{"formula": "Mn2OSe", "sg": "I-42d", "case": "in the Cd2OSe lattice", "xc": "hybrid DFT (HSE06)", "largest local spin magnetic moment μ_spin [μB]": 4.430}
{"formula": "Li2CdGeSe2Te2", "sg": "Fmm2", "xc": "EV93", "electron effective mass [mₑ]": 0.31}
{"formula": "Ag4SiGeTe6", "sg": "Cm", "xc": "hybrid DFT (HSE06)", "formation energy from the elements [eV atom⁻¹]": -0.14}
{"formula": "ZrCu3", "sg": "P63/mmc", "xc": "PET-MAD-S 1.6 (machine-learned potential)", "V/N [A^3/atom]": 14.4}
{"formula": "SrScGa2", "sg": "Amm2", "xc": "MS2", "remark": "doubtful: it includes the strain energy of another functional's geometry", "formation energy from the elements [eV atom⁻¹]": -0.39}
{"formula": "Ga5PAsSb3", "sg": "R3m", "case": "+0.5% [11-20] uniaxial strain", "xc": "DFT (r2SCAN)", "wavenumber of the lowest-lying optical phonon at the Brillouin zone centre (negative if imaginary) [cm⁻¹]": 37.43}
{"formula": "BSeCl", "sg": "Amm2", "case": "+1% [010] uniaxial strain", "xc": "rVV10", "wavenumber of the lowest-lying optical phonon at the Brillouin zone centre (negative if imaginary) [cm⁻¹]": 66.78}
{"formula": "MgMnCo2", "sg": "P4/mmm", "case": "-2.25% biaxial strain in the (001) plane", "xc": "r2SCAN+SOC", "electronic density of states near the Fermi level (within about 0.2 eV) [states/eV per atom]": 0.784, "largest local spin magnetic moment μ_spin [μB]": 2.569, "magnitude of the largest atomic orbital magnetic moment [μB]": 0.019}
{"formula": "K2PbSe2O8", "sg": "R-3m", "xc": "hybrid DFT (HSE06)", "V/N [A^3/atom]": 15.7}
{"formula": "Sc2CS", "sg": "R-3m", "xc": "DFT (PBEsol)", "density ρ [g/cm^3]": 3.770, "mean nearest-neighbor separation [Å]": 2.390, "lattice parameter a [Å]": 3.414, "length of lattice vector c [Å]": 17.54, "⟨d_NN⟩ (C site, 6-fold coordination) [Å]": 2.318}
{"formula": "Pt4Pd6LiNi", "sg": "I4/mmm", "xc": "MACE-MPA-0 (machine-learned potential)", "V/N [A^3/atom]": 14.8}
{"formula": "Mg2PtSi2", "sg": "P4/mbm", "xc": "mBEEF", "electronic density of states near the Fermi level (within about 0.2 eV) [states/eV per atom]": 0.255}
{"formula": "NaLi2MoF6", "sg": "R-3", "xc": "hybrid DFT (HSE06)", "calculated band-gap energy [eV]": 4.54}
{"formula": "C2N2", "sg": "Pbca", "case": "at 2 GPa", "xc": "HSE06+D3", "distance from C to its farthest first-shell neighbor [Å]": 1.152, "relative change in volume ΔV/V_0 [%]": -16.58}
{"formula": "Pt2AgB", "sg": "Cmmm", "xc": "hybrid DFT (HSE06)", "V/N [A^3/atom]": 14.7}
{"formula": "Be2ZnCdS4", "sg": "Pm", "xc": "optPBE-vdW", "B_0 [GPa]": 72}
{"formula": "CaMg2CdO4", "sg": "Cmmm", "xc": "PBEsol+D3", "remark": "doubtful: it includes the strain energy of another functional's geometry", "formation energy referenced to the Cmmm phases of Mg3CdO4 and Ca3CdO4 [meV atom⁻¹]": 92.80}
{"formula": "YNbO4 (yttrium niobate)", "sg": "P2/c", "xc": "DFT (r2SCAN)", "harmonic average of the effective mass of holes over crystal directions [mₑ]": 1.776}
{"formula": "Ca2Hf3ZrIr4", "sg": "C222", "xc": "AM05", "electronic density of states near the Fermi level (within about 0.4 eV) [states/eV per atom]": 0.621}
{"formula": "AgAlS2 (silver aluminum sulfide)", "sg": "P63/mmc", "measured": "AgAlS2 (I-42d): band gap 3.13 eV (single crystal, room-temperature gap)", "xc": "DSH", "calculated smallest direct gap [eV]": 3.175}
{"formula": "BeCdGe2As4", "sg": "I-4", "xc": "DFT (PBEsol)", "B_0 [GPa]": 67}
{"formula": "ordered AlAs0.8Sb0.2", "sg": "I-4m2", "case": "+0.5% [001] uniaxial strain", "xc": "DD-RSH-CAM", "calculated smallest direct gap [eV]": 1.918}
{"formula": "LaLiSTe", "sg": "R-3m", "xc": "hybrid DFT (HSE06)", "lattice parameter a [Å]": 4.702, "length of lattice vector c [Å]": 34.62, "density ρ [g/cm^3]": 4.592, "mean nearest-neighbor separation [Å]": 2.815, "min. Te–1NN distance [Å]": 2.810, "distance from Te to its farthest first-shell neighbor [Å]": 2.843}
{"formula": "PbGe3Te8", "sg": "P422", "xc": "r2SCAN+SOC", "electronic density of states near the Fermi level (within about 0.4 eV) [states/eV per atom]": 0.228}